Calculated properties

compound, space group, system, experimental value, method, remark, result
wurtzite boron monophosphide, -, uniaxial [11-20] strain of +3%, unstrained BP (F-43m): volume 11.77 Å³/atom (diffraction), MACE-MPA-0 (machine-learned potential), -, volume 12.0 Å³/atom
cubic strontium titanium trioxide, -, -, band gap 3.2 eV (298 K), GW (G0W0@LDA), -, calculated band gap 3.47 eV
Ba2TiSnO6, P4mm, -, -, PBEsol, without LO-TO splitting, highest zone-center phonon 721 cm-1
EuGa4, I4/mmm, +1.5% equibiaxial strain in (001), -, PET-OMat-S (machine-learned potential), -, "energy relative to the unstrained cell 2.526 meV/atom; mean in-plane stress, positive in tension 1.195 GPa"
Li2MnO2, P-3m1, -, -, SCAN, -, largest spin moment on one atom 4.513 μB
In3AlGa2N6, P31m, +1.5% uniaxial strain along [0001], -, PBEsol, -, lattice constant a 5.760 Å; lattice constant c 5.563 Å; density 6.181 g/cm³; mean distance to the nearest neighbour 1.976 Å; shortest distance from Ga to its first shell of neighbours 1.935 Å; longest distance from Ga to its first shell of neighbours 2.032 Å
ordered CdSe0.5Te0.5, P-4m2, -, -, PBE, -, density 5.444 g/cm³; mean distance to the nearest neighbour 2.745 Å; lattice constant a 4.537 Å; lattice constant c 6.391 Å; shortest distance from Cd to another atom 2.713 Å
tetragonal hafnium(IV) oxide, -, -, "HfO2 (monoclinic, P21/c): smallest direct gap 5.61 eV (powder, 300 K, diffuse reflectance)", r2SCAN, -, calculated smallest direct gap 4.871 eV
ordered WGe0.5Si1.5, Amm2, "under biaxial strain of -2.25% in the (001) plane, other dimensions fixed", -, MACE-MPA-0 (machine-learned potential), -, "energy relative to the unstrained cell 31.17 meV/atom; mean in-plane stress, positive in tension -16.81 GPa"
rhombohedral cesium trichlorogermanate, -, uniaxial [1-100] strain of +0.75%, -, HSE06@PBE, -, calculated band gap 2.80 eV
ordered In0.75Ga0.25Se0.75S0.25, P3m1, -, -, GW (G0W0@PBE), -, calculated smallest direct gap 1.268 eV
2H delafossite copper aluminum dioxide, -, pressurized to 4 GPa, CuAlO2 (P63/mmc) at ambient pressure: volume 9.99 Å³/atom (diffraction), rigid-ion Morse (force field), -, volume 9.6 Å³/atom
ordered Sn0.5Ge0.5Se, R3m, -, -, rev-vdW-DF2, -, volume 26.0 Å³/atom
TaMoC2, R-3m, -, -, PET-OMat-S (machine-learned potential), -, volume 10.8 Å³/atom
Pt6SnSi2, P-62m, -, -, optB88-vdW, doubtful: it includes the strain energy of another functional's geometry, formation energy -0.35 eV/atom
Au3TaS2Te2, Cmm2, "under biaxial strain of -2.4% in the (010) plane, other dimensions fixed", -, PBE, -, hole mass (harmonic mean over directions) 0.319 m_e
ordered CuCrP0.5As0.5, P4mm, [110]–[001] shear strain: +5.4%, -, LDA, -, density of states within about 0.2 eV of the Fermi level 0.485 states/eV per atom; spin polarisation near the Fermi level 1.86 %; largest spin moment on one atom 2.821 μB
ThCr2Si2-type LaCo2P2, -, -, "ordered moment 0.4 μB (tetragonal, for Co)", PBEsol, -, density of states within about 0.2 eV of the Fermi level 0.749 states/eV per atom; spin polarisation near the Fermi level 36.55 %; largest spin moment on one atom 0.374 μB
In2Al5, C2/m, -1% biaxial strain in the (100) plane, -, PET-OMAD-S (machine-learned potential), -, "energy relative to the unstrained cell 0.786 meV/atom; mean in-plane stress, positive in tension -0.670 GPa"
galena (PbS), Fm-3m, -1% biaxial strain in the (001) plane, "unstrained PbS (Fm-3m): volume 25.86 Å³/atom (120 K, diffraction)", PBE, -, volume 26.6 Å³/atom
Al3Sb2Bi, I-4m2, -, -, PBE, -, bulk modulus 46 GPa
HfW3Mo2N6, P-3m1, pressurized to 16 GPa, -, LDA, -, volume 9.6 Å³/atom
In5Al2P2As5, R3m, +2% uniaxial strain along [0001], -, MACE-MPA-0 (machine-learned potential), -, volume 27.2 Å³/atom
ordered RbBr0.5Cl0.5, P4/mmm, -, -, PBE0@PBE, -, calculated band gap 6.45 eV